Simulation summary

compound, symmetry, theory, band gap less the estimated energy of Ce³⁺'s emission [eV]
orthorhombic TlCaI3, #62, "derived from HSE06, and from an estimate of Ce³⁺'s light (PBEsol ΔSCF and a learned potential's force constants, scaled to measurement)", 0.55